DFT results

Co2 Ge1 Si1 Ti2 (P21/m, no. 11), at 8 gigapascals
functional: DFT-HSE06
average volume per atom: 12.5 A^3/atom

Pb1 S1 (Amm2, no. 38), +1% (001) biaxial strain
functional: DFT-HSE06
average volume per atom: 33.3 A^3/atom
measured: unstrained Pb1 S1 (Fm-3m): volume = 26.06 Å³/atom (250 K, diffraction)